CaF2-type PtGa2, at 4 GPa by PBE -> volume 17.5 A^3/atom; vs measured: PtGa2 (Fm-3m) at ambient pressure: volume = 17.21 Å³/atom (diffraction)
KYS2 (R-3m), at 2 GPa by PBEsol -> Hill shear modulus 33.40 GPa, isotropic Young's modulus in the Voigt–Reuss–Hill (VRH) scheme 83.67 GPa, second-order elastic constant C11 108.5 GPa, second-order elastic constant C12 31.54 GPa, second-order elastic constant C13 34.88 GPa
Mo (Im-3m), +1.6% biaxial strain in the (001) plane, other dimensions held by PBEsol -> bulk resistivity at room temperature 6.1 uOhm cm; vs measured: unstrained Mo (Im-3m): resistivity = 5.2 μΩ cm (bulk)
Ba2N (R-3m), at 0.5 GPa by r²SCAN -> calculated band gap 0.00 eV; vs measured: Ba2N (R-3m) at ambient pressure: band gap = 0 eV (metallic, no gap)
ordered AlAs0.75P0.25 (P-43m) by GW (G₀W₀@PBE) -> calculated band gap 1.89 eV
CsBiSe2 (R-3m) by LDA -> average electron effective mass 0.16 m0
InAl2SbAs2 (I-4m2) by PET-OMat-S+D3(BJ) (machine-learned potential) -> second-order elastic constant C44 39.55 GPa, ν (Hill average) 0.286, empirically estimated Vickers hardness 4.519 GPa, polycrystalline longitudinal sound velocity 4.677 km s⁻¹, transverse acoustic velocity v_T in polycrystalline form 2.559 km s⁻¹, Debye temperature Θ_D from the average sound velocity 284.4 K
rock-salt CdO by PBE -> Hill shear modulus 43.40 GPa, isotropic Young's modulus in the Voigt–Reuss–Hill (VRH) scheme 116.9 GPa, second-order elastic constant C11 179.3 GPa, second-order elastic constant C12 100.9 GPa, second-order elastic constant C44 46.47 GPa, ν (Hill average) 0.347
ordered CdS0.5Te0.5 (P-4m2), biaxially strained by +0.75% in the (001) plane by PBEsol on HSE06 bands + spin-orbit coupling -> directionally averaged electron mobility at 300 K 662.8 cm² V⁻¹ s⁻¹, μ_n (∥ strain plane, avg., 300 K) 660.7 cm² V⁻¹ s⁻¹, electron mobility μ_e normal to the strain plane at 300 K 666.8 cm² V⁻¹ s⁻¹, Tr(μ_h)/3 at T = 300 K 101.7 cm² V⁻¹ s⁻¹, mean mobility of holes parallel to the strained plane at 300 K 125.6 cm² V⁻¹ s⁻¹, mobility of holes along the normal to the strained plane at T = 300 K 53.75 cm² V⁻¹ s⁻¹
Ba2InVO6 (Fm-3m) by SevenNet-l3i5 (machine-learned potential) -> polycrystalline longitudinal sound velocity 5.991 km s⁻¹, transverse acoustic velocity v_T in polycrystalline form 3.286 km s⁻¹, Debye temperature Θ_D from the average sound velocity 453.0 K
rock-salt PbTe by rev-vdW-DF2 -> Hill shear modulus 23.63 GPa, isotropic Young's modulus in the Voigt–Reuss–Hill (VRH) scheme 58.94 GPa, second-order elastic constant C11 107.0 GPa, second-order elastic constant C12 4.75 GPa, second-order elastic constant C44 13.27 GPa; vs measured: shear modulus = 22 GPa (cubic, polycrystal, 293 K), Young's modulus = 58 GPa, C11 = 108 GPa (NaCl structure, single crystal, 298 K, ultrasonic), C12 = 7.64 GPa (single crystal, 303.2 K), C44 = 13.4 GPa (NaCl structure, single crystal, 298 K, ultrasonic)
AuCu3-type LaPd3 by PBEsol -> a 4.151 Å, theoretical density 10.64 g cm⁻³, average nearest-neighbour interatomic distance 2.935 Å, shortest Pd–X distance (X in the first shell) 2.935 Å, distance from Pd to its farthest first-shell neighbor 2.935 Å; vs measured: a = 4.228 Å (diffraction)
Al3PSb2 (P3m1) by vdW-DF-C09 -> volume 26.7 A^3/atom
delafossite AgRhO2 (R-3m) by PBE (remark: doubtful) -> orientationally averaged effective hole mass (harmonic average) 2.086 m0
ordered W0.5Mo2.5Pt (P-4m2) by r2SCAN+rVV10 (remark: doubtful: it includes the strain energy of another functional's geometry) -> formation energy from the elements -0.09 eV atom⁻¹
Hf2Au (I4/mmm), biaxially strained by +1.6% in the (001) plane by LDA -> calculated band gap 0.00 eV
rock-salt YS, at 0.5 GPa by PBEsol -> bulk modulus 106 GPa; vs measured: YS (Fm-3m): bulk modulus = 93 GPa (powder, high-pressure energy-dispersive XRD)
delta′-NbN (P63/mmc) by PBE -> mean density of states in a window of roughly ±0.2 eV centred on E_F 0.212 states/eV per atom, Fermi velocity averaged over the Fermi surface 4.340 10⁵ m/s
HgF2 (Fm-3m) by PBE -> volume 14.9 A^3/atom; vs measured: volume = 14.17 Å³/atom (diffraction)
rutile SnO2 (P42/mnm), biaxially strained by +1.5% in the (001) plane by LDA (VWN) -> average electron effective mass 0.17 m0; vs measured: unstrained SnO2 (P42/mnm): electron mass = 0.3 m_e (density-of-states)
hcp Cd (P63/mmc) by PET-OMat-S (machine-learned potential) -> volume 22.7 A^3/atom; vs measured: volume = 21.59 Å³/atom (diffraction)
LiAg2Ge (Fm-3m) by PBEsol (remark: without LO-TO splitting) -> ω_max(Γ) 327 cm⁻¹
AgBiS2 (R-3m) by HSEsol -> calculated min. direct gap 1.706 eV
BaCd2P2 (P-3m1) by PET-OMat-S (machine-learned potential) -> volume 26.2 A^3/atom
Mg8PbSi3 (Pm-3m) by PBEsol -> formation energy from the elements -0.12 eV atom⁻¹
ScPd2Ga (Fm-3m) by LDA -> lowest Γ-point phonon frequency excluding acoustic modes (imaginary reported as negative) 101.0 cm⁻¹
anatase TiO2 (I41/amd), +1.5% biaxial strain in the (110) plane by PBEsol -> lattice strain Δd/d_0 of the (110) planes -1.639 %
perovskite KMgF3 (Pm-3m), biaxially strained by +2.4% in the (001) plane by PBEsol -> calculated min. direct gap 7.171 eV
Ir3Cu (P-6m2) by r²SCAN -> Debye temperature Θ_D from the average sound velocity 360.5 K
KLaS2 (R-3m), +1.5% biaxial strain in the (0001) plane by HSE06@PBE -> calculated band gap 3.62 eV; vs measured: KLaS2 (R-3m): band gap = 3.82 eV (doped, band edge in photoluminescence excitation)
ordered Cd0.5Hg0.5Se (P-4m2) by PBEsol -> bulk modulus 52 GPa
ordered Sn0.25Si0.75 (P3m1), ε_biax = -2.4% in the (0001) plane, all other strains zero by r²SCAN -> E_strain 17.28 meV atom⁻¹, average of the two in-plane principal stresses (tension taken as positive) -5.129 GPa